First-principles data

formula & space group & case & measured & method & volume [Å³ per atom] \\
\hline
FrLuSe2 & R-3m & -0.8% biaxial strain in the (10-10) plane & - & r²SCAN & 32 \\
RuNbSi2 & P4/nmm & - & - & HSE & 15 \\
Cu3Ga & Fm-3m & - & - & LDA & 12 \\
rubidium hydride & R3m & - & RbH (Fm-3m): volume = 27.35 Å³/atom (298 K, diffraction) & LDA & 24 \\
PbTlBr3 & R3c & - & - & r²SCAN+rVV10 & 37 \\
In2GeS & I-42d & - & - & r²SCAN+rVV10 & 27 \\
Mo2Ru4AgAl & R-3m & -1.2% uniaxial strain along [0001] & - & GGA-PBEsol & 14 \\
In3AsS3 & Cm & - & - & GGA-PBEsol & 28 \\
Fe2YSiP & I4mm & - & - & HSE & 14 \\
ZnPt2ScLa & I-4m2 & (001) in-plane biaxial strain of -3% & - & rMS-RPBEl & 20 \\
PtCaGeSi2 & I4mm & - & - & MS2 & 18 \\
AcLi2BSe4 & I-42m & - & - & GGA-PBEsol & 21 \\